DFT results

Pb2SSe (space group R3m)
functional: PBEsol
remark: doubtful: the gap is so narrow that the bands may be crossed or inverted
computed band gap: 0.10 eV
experimental value: PbS0.5Se0.5 (alloy, Fm-3m): band gap = 0.33 eV (300 K)